When CdS (P63mc) is measured, the bulk modulus is 62 GPa. Calculations on B1 cadmium sulphide with r2SCAN meta-GGA yield a bulk modulus of 83 GPa.
Calculations on Hg2ZnSTe2 [P3m1] (on the lattice of Cd2ZnSTe2) with MACE-MPA-0+D3(BJ) (machine-learned potential) yield a bulk modulus of 42 GPa.
Calculations on ordered W$_{0.5}$Mo$_{0.5}$N [No. 164] with PET-OMAD-S (machine-learned potential) yield a bulk modulus of 359 GPa.
With DFT (PBE), we obtain for sodium selenide (Na$_2$Se) [No. 194] (lattice fixed to that of Na$_2$S) a bulk modulus of 40 GPa.
In experiments on InSb (zincblende, F-43m), the bulk modulus is 47.4 GPa. Calculations on rock salt indium(III) antimonide with DFT (PBEsol) yield a bulk modulus of 57 GPa.
With PET-OMAD-S (machine-learned potential), we obtain for In$_5$AlP$_3$As$_3$ [No. 156] a bulk modulus of 61 GPa.
Calculations on GaY$_4$N$_5$ [No. 160] with PET-OMat-S (machine-learned potential) yield a bulk modulus of 111 GPa.
With SevenNet-0 (machine-learned potential), we obtain for Y2PTe2S [P-3m1] (remark: doubtful: it relaxed to a cell whose proportions differ from the given one's by over 8%) a bulk modulus of 74 GPa.
Calculations on CdZn4S5 [I-4m2] with Stillinger-Weber (force field) yield a bulk modulus of 75 GPa.
Calculations on ordered In$_{0.5}$Ga$_{0.5}$Te [No. 160] with PBEsol+D3(BJ) yield a bulk modulus of 39 GPa.
With MACE-MPA-0 (machine-learned potential), we obtain for NiCu$_2$Al$_3$ [No. 164] a bulk modulus of 142 GPa.
In the lab, Ge (diamond, Fd-3m) shows a bulk modulus of 76 GPa. Calculations on hexagonal-diamond Ge [P63/mmc] with DFT (PBE) yield a bulk modulus of 60 GPa.